Calculated properties

crystal, space group, case, observed, functional, remark, result
Na6SiO, P-6m2, -, -, PBE, -, density 1.659 g/cm^3; average distance from each atom to its closest neighbor 2.704 angstrom; a 5.006 angstrom; c 8.395 angstrom; mean Si-site bond distance (CN = 5) 2.847 angstrom
Ta2O5, Cmmm, "+1.6% [100] uniaxial strain, lateral dimensions fixed", -, PBEsol, doubtful, CBM effective mass 0.39 mₑ
GeSe2, -, 2D form, -, SCAN, -, CBM depth below vacuum 4.22 eV
SnSi2Ge3, P3m1, -1.5% uniaxial strain along [1-100], -, GFN1-xTB (tight binding), -, average volume per atom 24.7 Å³ per atom
cubic BaSnO3, Pm-3m, -, volume 13.87 Å³/atom (diffraction), PET-OMAD-S (machine-learned potential), -, average volume per atom 14.0 Å³ per atom
ordered ReSe1.5Te0.5, P3m1, -, -, LDA, doubtful: it includes the strain energy of another functional's geometry, heat of formation -0.03 eV per atom
Ga3PAs2, Imm2, -, -, GW (G0W0@PBEsol), -, computed band gap 1.36 eV
BaSrHfSnO6, P42/mmc, "-4.5% biaxial strain in the (001) plane, other dimensions held", -, PBEsol, -, computed lowest direct bandgap 4.683 eV
LiRh, P-6m2, (0001) in-plane biaxial strain of -3%, -, SevenNet-l3i5 (machine-learned potential), without LO-TO splitting, maximum zone-center phonon frequency (no LO-TO splitting) 374 1/cm
VSiC2, P3m1, on the lattice of NbSiC2, -, LAK, -, electronic density of states near the Fermi level (within about 0.4 eV) 0.367 states/eV per atom
Ca2LaSiP, P4mm, -, -, r²SCAN, -, average volume per atom 33.1 Å³ per atom
bütschliite K2CaC2O6, -, (0001) in-plane biaxial strain of -1.5%, -, PBE, -, out-of-plane strain normal to (0001) 1.571 %
NbWSe3Te, P3m1, "biaxially strained by +2.25% in the (0001) plane, cell otherwise fixed", -, optB88-vdW, -, electronic density of states near the Fermi level (within about 0.2 eV) 0.573 states/eV per atom
ScCuS2, P3m1, -, volume 18.40 Å³/atom (diffraction), PBE, -, average volume per atom 18.4 Å³ per atom
ordered Si0.5Ge0.5, Imm2, -, -, GFN1-xTB (tight binding), -, θ_D from elastic constants 381.5 K
Co2AgCu3, Pm, -, -, MACE-MPA-0 (machine-learned potential), -, heat of formation 0.21 eV per atom